Calculated properties

| Compound | Space group | System | Method | Result | experiment |
|---|---|---|---|---|---|
| Ni1 Se1 Te1 | P2$_1$/c | - | DFT (r2SCAN) | calculated band gap 0.00 eV | - |
| Ni3V2S6 | P-31m | - | DFT (r2SCAN) | energy relative to the most stable decomposition products 36 meV/atom; DOS at the Fermi level 0.13 per eV per atom | - |
| Fe$_3$(HPO$_4$)$_2$(OH)$_5$·H$_2$O | P1 | - | r2SCAN+U+rVV10 | mean atomic volume 9.2 Å3/atom | - |
| Be1 F5 K3 | Fm$\bar{3}$m | - | r2SCAN+rVV10 | mean atomic volume 16.8 Å3/atom | Be1 F5 K3 (P4/ncc): volume = 15.38 Å³/atom (diffraction) |
| Ca1 N1 O1 Y1 | P2$_1$/c | - | DFT (PBE) | theoretical density 4.50 g/cm3; energy relative to the most stable decomposition products 72 meV/atom; E$_{coh}$ 5.88 eV/atom | - |
| F2 O1 Pb2 | P$\bar{3}$m1 | - | hybrid DFT (HSE06) | calculated band gap 2.50 eV | - |
| H2 O9 Sr7 V2 | Immm | - | DFT (r2SCAN) | theoretical density 4.99 g/cm3; energy relative to the most stable decomposition products 17 meV/atom; E$_{coh}$ 5.23 eV/atom | - |
| Ca3 Cd1 S4 | Pmmm | - | r2SCAN+rVV10 | magnetic moment 0.00 μB/atom | - |
| La2 Mg1 O4 | Cmce | - | DD-r2SCANH with spin-orbit coupling | calculated band gap 5.46 eV | - |
| CoZrF6 | P-1 | - | r2SCAN+U | maximum local magnetic moment 2.66 Bohr magnetons; saturation magnetic polarisation J$_s$ 0.29 T; energy of the lowest non-ferromagnetic order relative to the ferromagnetic state 0.0 meV per magnetic atom | - |
| demicheleite-(Cl) (bismuth thiochloride) | Pnma | - | HSE06+D3 | calculated minimum vertical gap between the valence and conduction bands 2.58 eV; calculated band-gap energy (incl. SOC) 1.86 eV; theoretical density 6.26 g/cm3; energy relative to the most stable decomposition products -27 meV/atom | band gap = 1.89 eV (experimental value quoted from Springer Materials), band gap = 1.9 eV (powder), density = 6.04 g/cm³ (298 K, X-ray) |
| iron(III) arsenate | Imma | - | r2SCAN+U | theoretical density 4.95 g/cm3; energy relative to the most stable decomposition products 69 meV/atom | FeAsO4 (monoclinic, P21/c): density = 4.32 g/cm³ (single crystal, specific gravity) |
| K2VAsO5 | Pma2 | - | DFT (r2SCAN) | mean atomic volume 18.0 Å3/atom | - |
| GdNiP | I41md | - | DFT (r2SCAN) | E$_f$ -1.28 eV/atom | - |
| FePdSb4 | P2/m | - | DFT (r2SCAN) | mean atomic volume 22.1 Å3/atom | - |
| HfZr2TaAl3 | P-6m2 | - | DFT (r2SCAN) | theoretical density 7.96 g/cm3; energy relative to the most stable decomposition products 63 meV/atom; E$_{coh}$ 5.61 eV/atom; DOS at the Fermi level 0.59 per eV per atom | - |
| TbGaWO6 | P21 | no spin | r2SCAN+U | theoretical density 7.82 g/cm3 | - |
| beryllium phosphorus nitride | P2$_1$/m | - | DFT (PBE) | theoretical density 3.14 g/cm3; energy relative to the most stable decomposition products 147 meV/atom; E$_{coh}$ 5.05 eV/atom | - |
| Li4Cu2S3 | Cmcm | - | r2SCAN+rVV10 | E$_f$ -1.05 eV/atom | - |
| Ag1 Na3 Se2 | R$\bar{3}$c | - | DFT (r2SCAN) | theoretical density 3.58 g/cm3; energy relative to the most stable decomposition products 29 meV/atom; E$_{coh}$ 2.84 eV/atom | - |
| H3 K1 O5 S1 | P2$_1$/c | - | r2SCANh | magnetic moment 0.00 μB/atom | - |
| sodium potassium fluorosilicate | Pna2$_1$ | - | DFT (r2SCAN) | magnetic moment 0.00 μB/atom | - |
| barium rhodate | Pnma | no spin | DFT (PBE) | E$_f$ -1.67 eV/atom | - |
| Co1 Cu2 O3 | C2/m | - | r2SCAN+U | magnetic moment 0.00 μB/atom | - |